With DFT-PBE, we obtain for LiAu2Sb2 (space group I4/mmm) an atomic volume of 25.7 Å³/atom.

With revPBE, we obtain for D03 GaFe3 (magnetic moments reversed on every other (110) plane) an atomic volume of 12.2 Å³/atom. In experiments on GaFe3 (Pm-3m), the volume is 12.67 Å³/atom (diffraction).

With DFT (LDA), we obtain for monoclinic WAs2O7 (space group P2_1/c) ((010) in-plane biaxial strain of +0.8%) an atomic volume of 13.7 Å³/atom.

Calculations on tetragonal HgCdS2 (space group P-4m2) with Stillinger-Weber (force field) yield an atomic volume of 25.0 Å³/atom.